Simulation summary

DFT (PBEsol) run on Sn2Ge2S3Se (space group Cm) finished: formation enthalpy = -0.35 eV atom⁻¹
r²SCAN+D3(BJ) run on Na3Li3H4At2 (space group C222) finished: conduction-band effective mass = 0.48 m_0
DFT-LDA run on orthorhombic Hf3Pb (space group Cmcm) finished: calculated energy band gap = 0.00 eV
DFT (PBEsol) run on monoclinic Hg3NCl3 (space group Pm) finished: speed of sound (shear waves, polycrystal) = 0.917 km/s, Debye characteristic temperature from elastic data = 106.8 K
r²SCAN+D3(BJ)-ATM run on orthorhombic Ag2ScF5 (space group Immm) finished: static dielectric constant = 8.9
r2SCAN meta-GGA run on hexagonal BaNiIn (space group P-6m2) finished: formation enthalpy = -0.16 eV atom⁻¹
TM run on BiIn2SbTe6 (space group Pm), -1.5% biaxial strain in the (001) plane (remark: doubtful: the gap is so narrow that the bands may be crossed or inverted) finished: calculated energy band gap = 0.08 eV
PET-OMAD-S (machine-learned potential) run on tetragonal FeRuSi2 (space group P4/mmm) finished: incompressibility = 244 GPa
LC-ωPBE run on ferroelectric LiNbO3 (space group R3c), +1% biaxial strain in the (0001) plane finished: calculated energy band gap = 10.49 eV; vs measured: unstrained LiNbO3 (R3c): optical gap 3.83 eV (optical absorption)
DFT-LDA run on cubic Hf3ZrO (space group Pm-3m) finished: electronic density of states near the Fermi level (within about 0.2 eV) = 0.660 states/eV per atom
HSE06 hybrid DFT run on rhombohedral Al5N3P2 (space group R3m) finished: electronic density of states near the Fermi level (within about 0.2 eV) = 0.023 states/eV per atom
DFT (PBEsol) run on tetragonal ordered FeAl0.75Ga0.25Ge (space group I4mm) finished: v_L (polycrystal) = 6.186 km/s, speed of sound (shear waves, polycrystal) = 3.515 km/s, Debye characteristic temperature from elastic data = 483.0 K
r²SCAN+rVV10 run on MoRuNiAl (space group F-43m) finished: formation enthalpy = -0.23 eV atom⁻¹
optB88-vdW run on monoclinic MgBi2O6 (space group C2/m) finished: formation enthalpy = -1.32 eV atom⁻¹
HSE06 hybrid DFT run on cubic Ta3VPt4Al4 (space group P-43m) finished: highest phonon frequency at q = 0 for the cell used in the calculation = 343.8 1/cm, enthalpy of mixing ΔH_mix from the F-43m end members TaPtAl and VPtAl = 12.79 meV per atom
HSE12s run on orthorhombic BaMg2Zn2 (space group Cmmm) finished: frequency of the lowest Γ-point optical mode (negative values denote imaginary frequencies) = 54.04 1/cm
GAM run on orthorhombic ordered Ga0.5Al0.5As0.5Sb0.5 (space group Pmm2), at 4.5 GPa finished: mean atomic volume = 25.6 Å³/atom
DFT (PBEsol) run on PtZnGe4N4 (space group P42/mcm) finished: directionally averaged hole effective mass (harmonic mean) = 1.529 m_0
DFT (PBEsol) run on orthorhombic ordered Mg0.25Cd0.25Zn0.5O (space group Cmmm), +0.75% shear strain between [010] and [001] finished: strain energy per atom = 0.044 meV per atom, τ = 0.164 GPa
DFT (PBEsol) run on trigonal Zr3GeSn2 (space group P3m1) finished: formation enthalpy = -0.15 eV atom⁻¹
r2SCAN meta-GGA run on tetragonal ordered In0.4Ga0.4Al0.2As (space group I-4m2), -1.6% biaxial strain in the (001) plane finished: frequency of the lowest Γ-point optical mode (negative values denote imaginary frequencies) = 48.31 1/cm
rVV10 run on trigonal Pb2NiF6 (space group P-3) finished: formation enthalpy = -2.29 eV atom⁻¹
DFT (PBEsol) run on BeO (space group F-43m), at 2 GPa finished: κ_l,avg (300 K) = 432.8 W m-1 K-1, orientation-averaged phonon thermal conductivity at 300 K for isotopically pure material = 443.3 W m-1 K-1; vs measured: BeO (P63mc) at ambient pressure: thermal conductivity 2.1 W/(cm K) (ceramic, 98% BeO)
HSE06 hybrid DFT run on LaInF6 (space group Fm-3m) finished: formation enthalpy = -3.49 eV atom⁻¹
r2SCAN meta-GGA run on TaSeS (space group P2/m) finished: electronic density of states near the Fermi level (within about 0.4 eV) = 0.445 states/eV per atom
HSEsol+SOC run on tetragonal NbPt4 (space group I4/m) finished: mean atomic volume = 15.1 Å³/atom
DFT (PBEsol) run on tetragonal ordered Ta4Al0.5Ga0.5Ge (space group P422) finished: frequency of the lowest Γ-point optical mode (negative values denote imaginary frequencies) = 92.27 1/cm
PET-OMat-S (machine-learned potential) run on orthorhombic CdHgZnTe3 (space group Pmm2) finished: frequency of the lowest Γ-point optical mode (negative values denote imaginary frequencies) = 21.87 1/cm, κ_l,avg (300 K) = 1.469 W m-1 K-1, orientation-averaged phonon thermal conductivity at 300 K for isotopically pure material = 1.477 W m-1 K-1
v2-sregTM run on orthorhombic Fe5Pt (space group Cmmm) finished: calculated energy band gap = 0.00 eV
HSE06 hybrid DFT run on Nb3Ru6MnFe2 (space group Immm) (remark: doubtful: the average over energy may be far from the value at the Fermi level itself, and can even change the other way) finished: electronic density of states near the Fermi level (within about 0.4 eV) = 0.265 states/eV per atom
rMS-RPBEl run on Ir, +0.8% uniaxial strain along [110] finished: electronic density of states near the Fermi level (within about 0.2 eV) = 0.875 states/eV per atom, avg. Fermi velocity v_F = 8.104 10⁵ m/s, polarization-averaged intraband plasma energy = 10.71 eV, directionally averaged resistivity–mean free path product = 3.727 10⁻¹⁶ Ω m², strain energy per atom = 1.760 meV per atom, uniaxial stress σ (positive in tension) = 5.027 GPa; vs measured: Ir (Fm-3m): product of resistivity and mean free path 3.8 10⁻¹⁶ Ω m² (film, 295 K, by Fuchs' model, Fuchs-Sondheimer fit of resistivity against thickness)
rVV10 run on GeSb2Se4 (space group R-3m), -2.25% uniaxial strain along [0001] finished: strain energy per atom = 1.798 meV per atom, uniaxial stress σ (positive in tension) = -0.974 GPa